{"formula": "Re2MoO9", "sg": "Cmmm", "xc": "PET-OMAD-S (machine-learned potential)", "frequency of the lowest Γ-point optical mode (negative values denote imaginary frequencies) [1/cm]": 40.13}
{"formula": "CaGe2", "sg": "Cmmm", "xc": "DFT-LDA", "remark": "doubtful: it includes the strain energy of another functional's geometry", "formation energy [eV atom⁻¹]": -0.45}
{"formula": "GeTiO4", "sg": "P312, trigonal", "case": "-1% biaxial strain in the (0001) plane", "xc": "HSEsol", "calculated lowest direct band-gap energy E_dir [eV]": 5.797}
{"formula": "WCu5", "sg": "R-3c", "xc": "DFT (PBE)", "average DOS within approximately ±0.4 eV of the Fermi level [states/eV per atom]": 0.705}
{"formula": "AlIn3N4", "sg": "Cm", "case": "-2.25% biaxial strain in the (010) plane", "xc": "HSE06 hybrid DFT", "calculated energy gap [eV]": 1.64}
{"formula": "WMo3N4", "sg": "P2/m, monoclinic", "xc": "AM05", "remark": "doubtful: the cells may differ in a second way, such as a distortion that only some of them made, so their differences needn't come from the stated change", "average DOS within approximately ±0.4 eV of the Fermi level [states/eV per atom]": 0.454, "ΔE vs. P63mc order [meV per atom]": 6.910}
{"formula": "InGaO3", "sg": "R-3c, rhombohedral", "xc": "SevenNet-0 (machine-learned potential)", "frequency of the lowest Γ-point optical mode (negative values denote imaginary frequencies) [1/cm]": -167.1}
{"formula": "V3Ti2Ge3", "sg": "P6_3/mcm, hexagonal", "case": "on the lattice of Hf3Ti2Ge3", "xc": "DFT (PBEsol)", "calculated energy gap [eV]": 0.00}
{"formula": "Cd2SSe", "sg": "R3m, rhombohedral", "case": "+1.8% shear strain between [11-20] and [0001]", "xc": "vdW-DF2", "total energy per atom referenced to zero strain [meV per atom]": 0.336, "σ_shear [GPa]": 0.195}
{"formula": "BaPb", "sg": "Cmcm, orthorhombic", "xc": "WC", "remark": "doubtful", "avg. Fermi velocity v_F [10⁵ m/s]": 3.617}
{"formula": "CuPt-ordered InGaSb2", "case": "+2% uniaxial strain along [0001], other dimensions held", "xc": "PET-OMAD-S (machine-learned potential)", "total energy per atom referenced to zero strain [meV per atom]": 3.423, "stress along the uniaxial loading direction (positive for tension) [GPa]": 1.704}
{"formula": "CaSrO2", "sg": "P4/mmm", "xc": "DFT (PBEsol)", "average volume per atom [A^3/atom]": 17.3}
{"formula": "Ta2Nb3N5", "sg": "P-6m2, hexagonal", "case": "-2.25% biaxial strain in the (0001) plane, other dimensions held", "xc": "r2SCAN meta-GGA", "total energy per atom referenced to zero strain [meV per atom]": 30.61, "average in-plane stress (tensile positive) [GPa]": -21.18}
{"formula": "Co2AgCu3", "sg": "Pm", "xc": "DFT (PBEsol)", "average volume per atom [A^3/atom]": 12.0}
{"formula": "HfGe2TiO8", "sg": "C2/m, monoclinic", "case": "-1% biaxial strain in the (010) plane", "xc": "r2SCAN meta-GGA", "average volume per atom [A^3/atom]": 10.3}
{"formula": "diamond (C)", "case": "-3% uniaxial strain along [001], other dimensions held", "xc": "DFT-LDA", "calculated energy gap [eV]": 3.44, "expt.": "unstrained C (diamond, Fd-3m): band gap = 5.4 eV (300 K)"}
{"formula": "KScIrO4", "sg": "I4mm", "xc": "DFT (PBEsol)", "formation energy [eV atom⁻¹]": -1.68}
{"formula": "SnGeTe2", "sg": "P4/mmm, tetragonal", "case": "+2% biaxial strain in the (100) plane", "xc": "TPSS", "calculated energy gap [eV]": 0.00}
{"formula": "rocksalt NbC", "sg": "Fm-3m, cubic", "xc": "rSCAN", "average volume per atom [A^3/atom]": 11.1, "expt.": "volume = 11.16 Å³/atom (diffraction)"}
{"formula": "HfSnS2Se2", "sg": "P3m1, trigonal", "xc": "DFT (PBE)", "hole conductivity effective mass (directional harmonic mean) [mₑ]": 0.325}
{"formula": "CaCuOS", "sg": "Pmmm, orthorhombic", "xc": "PBE+U", "average volume per atom [A^3/atom]": 16.6}
{"formula": "KLaCd2O4", "sg": "P4/mmm, tetragonal", "case": "+0.5% uniaxial strain along [100]", "xc": "DFT (PBEsol)", "unit-cell edge length c [Å]": 6.944, "density ρ [g/cm3]": 6.036, "nearest-neighbor distance averaged over all atoms [Å]": 2.320, "minimum first-shell distance around Cd [Å]": 2.165, "longest Cd–X distance (X = first-shell neighbor) [Å]": 2.182, "⟨ε_⊥⟩ [%]": -0.164}
{"formula": "In2TeS", "sg": "R-3m", "xc": "r2SCAN meta-GGA", "unit-cell edge length a [Å]": 4.217, "unit-cell edge length c [Å]": 20.42, "density ρ [g/cm3]": 6.168, "nearest-neighbor distance averaged over all atoms [Å]": 2.924}
{"formula": "GePb2C2", "sg": "R3m, rhombohedral", "case": "at 6 GPa", "xc": "DFT (PBE)", "average DOS within approximately ±0.2 eV of the Fermi level [states/eV per atom]": 0.302}